{"compound": "orthorhombic AlB3N2As2", "space_group": "Pmm2, no. 25", "system": "P = 6 GPa", "method": "rev-vdW-DF2", "remark": "doubtful: the gap is so narrow that the bands may be inverted", "hole mass (harmonic mean over directions) [m_e]": 0.335}
{"compound": "zinc-blende SiGe", "space_group": "F-43m", "method": "r²SCAN", "remark": "doubtful: it includes the strain energy of another functional's geometry", "formation energy [eV per atom]": 0.02}
{"compound": "InGa5N6", "space_group": "Cm", "system": "+4.5% biaxial strain in the (001) plane", "method": "PBEsol", "longest distance from N to its first shell of neighbours [Å]": 2.161, "strain normal to the (001) plane [%]": -3.616}
{"compound": "cubic LiScCo4Se8 (lithium scandium cobalt selenide)", "space_group": "F-43m, no. 216", "method": "PET-OMat-S (machine-learned potential)", "longitudinal speed of sound in a polycrystal [km/s]": 3.773, "transverse speed of sound in a polycrystal [km/s]": 1.074, "elastic Debye temperature [K]": 134.8}
{"compound": "ScYN2", "space_group": "C2/m", "method": "SevenNet-l3i5 (machine-learned potential)", "volume [Å³ per atom]": 13.2}
{"compound": "Ag2PdO2", "space_group": "Immm", "system": "+0.75% shear strain between [010] and [001]", "method": "optB88-vdW", "energy relative to the unstrained cell [meV/atom]": 0.023, "shear stress [GPa]": 0.073}
{"compound": "tetragonal LuScAl2O6 (lutetium scandium aluminum oxide)", "space_group": "I-42m, no. 121", "method": "SevenNet-l3i5+D3(BJ) (machine-learned potential)", "remark": "without LO-TO splitting", "highest zone-center phonon frequency [cm⁻¹]": 825}
{"compound": "Sr2CeWS6", "space_group": "P4/mmm", "system": "at 2 GPa", "method": "PBE", "remark": "doubtful", "net magnetic moment [μB per atom]": 0.03}
{"compound": "hexagonal MgPb3 intermetallic", "space_group": "P-6m2, no. 187", "method": "RPBE", "volume [Å³ per atom]": 31.6}
{"compound": "tetragonal ordered Zn2Ge0.5Si0.5O4", "space_group": "I-4, no. 82", "method": "PBEsol", "volume [Å³ per atom]": 11.7}
{"compound": "monoclinic Mn5O8 (manganese oxide)", "space_group": "C2/m, no. 12", "method": "PBEsol", "lattice constant a [Å]": 9.565, "lattice constant b [Å]": 5.659, "lattice constant c [Å]": 4.857, "density [g/cm³]": 5.152, "mean distance to the nearest neighbour [Å]": 1.886, "β of the conventional cell [°]": 99.12, "experimental value": "a = 10.372, b = 5.733, c = 4.86 Å (298 K, neutron powder diffraction, on the paper's own axes), density 4.85 g/cm³ (monoclinic, 293 K)"}
{"compound": "cubic LiAg7 intermetallic", "space_group": "Fm-3m, no. 225", "system": "ε = +1.6% along [110], all other strain components zero", "method": "LDA", "density of states within about 0.2 eV of the Fermi level [states/eV per atom]": 0.275, "energy relative to the unstrained cell [meV/atom]": 2.127, "uniaxial stress, positive in tension [GPa]": 2.839}
{"compound": "monoclinic Hg6S2SeTe3", "space_group": "Cm, no. 8", "method": "LDA", "theoretical band gap [eV]": 0.00}
{"compound": "orthorhombic ordered TaAs0.5P0.5", "space_group": "Imm2, no. 44", "method": "PET-MAD-S 1.6 (machine-learned potential)", "volume [Å³ per atom]": 16.5}
{"compound": "trigonal Sn2Ge5C", "space_group": "P3m1, no. 156", "method": "r²SCAN", "volume [Å³ per atom]": 22.5}
{"compound": "rhombohedral LuAlO3 (lutetium aluminum oxide)", "space_group": "R32, no. 155", "method": "LDA", "remark": "doubtful", "hole mass (harmonic mean over directions) [m_e]": 1.609}